crystal	symmetry	system	theory	result	experiment
Ta3In2C2	P-3m1	(01-12) slab, slab: large	RPBE	adsorption energy of CO by RPBE -1.18 eV	-
Tm2TiO5	C2/c	-	HSE06 hybrid DFT	formation energy -3.57 eV per atom	-
RbCdAs	P6_3/mmc	neutral missing Cd atom (VCd)	r2SCAN meta-GGA	change of the net moment by a vacancy 0.00 μB	-
Ba2PbGe2O7	P-1	(10-1) slab	r2SCAN+rVV10	surface energy 0.56 J/m²	-
AgHg2InS4	I-42m	-	r2SCAN meta-GGA	density 6.17 g/cm³; energy above competing phases 18 meV/atom; cohesive energy 2.63 eV/atom	-
Mg16Cd7GeSe8S16	Pm	-	HSEsol	magnetic moment 0.00 μB per atom	-
CuMg2AlTe4	Pc	-	r2SCAN+rVV10	formation energy -0.69 eV per atom	-
Co2GaAl	Fm-3m	-	r2SCAN meta-GGA	largest atomic moment 0.69 μB; magnetisation 0.00 T; size of the spin polarisation at Fermi level 0.00 %; lead of parallel spins over the best other order -33 meV per magnetic atom	-
LaTi3TaN5	Pmmn	(001) slab	r2SCAN meta-GGA	work function 1.73 eV	-
SrPbTe2	P-3m1	(01-14) surface	r2SCAN+rVV10	ionization energy 4.67 eV	-
LiAl3As2Se2	P-4m2	Ge on As's site	the study of a defect (r2SCAN+rVV10, against HSE06's band edges, with one trapped carrier's self-interaction removed)	defect's formation energy in mid-gap, under the growth that favours it 0.69 eV	-
NaSiBO4	Cc	-	r2SCAN meta-GGA	density 2.90 g/cm³; cohesive energy 6.04 eV/atom	-
Rh4SnBi4Sb3	P1	-	r2SCAN+rVV10	formation energy -0.35 eV per atom	-
Ag2CdGeO4	I-42m	-	r2SCAN meta-GGA	formation energy -1.02 eV per atom	-
NbWO4	Pbcn	-	r2SCANh	computed least direct gap 0.91 eV; density 8.44 g/cm³; energy above competing phases 100 meV/atom	-
InBF4	Pnma	-	r2SCAN meta-GGA	formation energy -2.72 eV per atom	-
Ta2W4Mo3	P3m1	-	r2SCAN meta-GGA	density 15.81 g/cm³; energy above competing phases 3 meV/atom; cohesive energy 7.30 eV/atom; states at Fermi level 0.39 per eV per atom	-
CsHf2Te3Se	R-3m	-	r2SCAN+rVV10	shear modulus 17 GPa; Young's modulus 42 GPa	-
Li4RhH4	I4/m	(101) slab	DFT (PBEsol)	work function 2.81 eV	-
Co4B6O13	I-43m	-	HSE06 hybrid DFT	formation energy -2.24 eV per atom	-
Zr4SeS	P4mm	-	r2SCAN meta-GGA	mean surface energy of the equilibrium shape 0.60 J/m²; share of the equilibrium shape on its main form of face 69 %; flatness of the equilibrium shape 4.25; elongation of the equilibrium shape 1; sphericity of the equilibrium shape 0.64; formation energy of a 5 nm particle -0.922 eV per atom	-
MgBe3Te4	P6_3mc	-	r2SCAN+rVV10	volume 25.0 Å³ per atom	-
CdZnO2	R-3m	-	HSE06 hybrid DFT	formation energy -1.18 eV per atom	-
Sn3GeO8	C2/c	(110) slab	r2SCAN meta-GGA	surface energy 1.42 J/m²	-
LaAuSn	F-43m	(100) surface	r2SCAN meta-GGA	ionization energy 3.53 eV	-
VO(AsO4)	P4/n	-	r2SCAN+rVV10	volume 11.7 Å³ per atom	VO(AsO4) (P21/c): volume = 11.92 Å³/atom (298 K, diffraction)
famatinite-type InGa3N4	-	-	the study of doping limits (r2SCAN, against HSE06's band edges)	p-type doping limit above the valence-band top -0.29 eV; n-type doping limit below the conduction-band bottom -1.66 eV; higher doping limit -0.29 eV	-
CsSc3Te4	R-3m	(0001) slab	r2SCAN meta-GGA	surface energy 0.34 J/m²	-
Rh2InGa	P4/mmm	-	r2SCAN meta-GGA	magnetic moment 0.00 μB per atom	-
Ge11Si5O32	Cmmm	-	r2SCAN, averaged at 300 K, over all directions	mean hole mass 1.54 mₑ	-
Mn13Pt6Sb13	R3	-	r2SCAN meta-GGA	shear modulus 25 GPa; Young's modulus 68 GPa	-
Rb4NaSnWO3F9	R3m	-	r2SCAN meta-GGA	shear modulus 19 GPa; Young's modulus 46 GPa	-